Computed values

We ran PBEsol on Zn4Te3Se (space group P-43m) and found that its volume is 26.5 Å^3/atom.
When altaite (PbTe) is calculated with PBEsol, the volume is 33.4 Å^3/atom. As measured, it has a volume of 33.73 Å³/atom (diffraction).
We ran PBEsol on Mg$_2$SnSiN$_4$ (space group Pc) and found that its volume is 12.2 Å^3/atom.
When PbBrI (space group P3m1) is calculated with rev-vdW-DF2, the volume is 38.9 Å^3/atom.
We ran MACE-MPA-0 (machine-learned potential) on SrFe$_2$O$_3$ (space group Cmmm) and found that its volume is 14.8 Å^3/atom.
When chalcopyrite BeSiN2 (space group I-42d) is calculated with PBE, the volume is 8.6 Å^3/atom. In the lab, BeSiN2 (Pna21) shows a volume of 8.36 Å³/atom (diffraction).
We ran PET-MAD-S 1.6 (machine-learned potential) on Ge$_3$Si$_3$N$_8$ (space group Pm) and found that its volume is 11.3 Å^3/atom.
We ran PBE on Ti$_3$Co$_3$Si$_2$Ge (space group P$\bar{6}$) and found that its volume is 13.2 Å^3/atom.